Computed values

Calculations on hexagonal close-packed Y with GGA-PBEsol yield a V/N of 31.3 Å3/atom. As measured, it has a volume of 33.18 Å³/atom (diffraction).
With GGA-PBEsol, we obtain for CaPt5 [#191] a C33 of 404.9 GPa, a C44 of 79.13 GPa, an isotropic Poisson ratio (VRH) of 0.309, a longitudinal sound speed in the polycrystalline material of 4.404 km s⁻¹, a polycrystalline transverse sound velocity of 2.314 km s⁻¹ and a ΘD (elastic) of 295.0 K.
With PET-OMAD-S (machine-learned potential), we obtain for half-Heusler YNiSb a V/N of 20.6 Å3/atom. In the lab, it shows a volume of 20.96 Å³/atom (diffraction).
Calculations on PtS [#131] (-4.5% (001) biaxial strain) with GGA-PBEsol yield a V/N of 17.4 Å3/atom. Experiment gives unstrained PtS (P42/mmc) a volume of 18.36 Å³/atom (diffraction).